First-principles data

DFT-r2SCAN predicts that LaNi4O(AsO3)(AsO4)2 (P1) has a V/N of 12.2 Å3/atom.
DFT-r2SCAN gives Pb3O4 (P42/mbc) a V/N of 18.8 Å3/atom. In experiments on it, the volume is 18.20 Å³/atom (293 K, diffraction).
DFT-r2SCAN predicts that Al₂IrLi (Fm-3m) has a V/N of 13.5 Å3/atom. In the lab, Al2IrLi (Fm-3m) shows a volume of 13.54 Å³/atom (diffraction).
r²SCAN+rVV10 gives Y₂P₄O₁₃ (C2/c) a V/N of 12.8 Å3/atom. In experiments on Y2P4O13 (C2221), the volume is 13.56 Å³/atom (diffraction).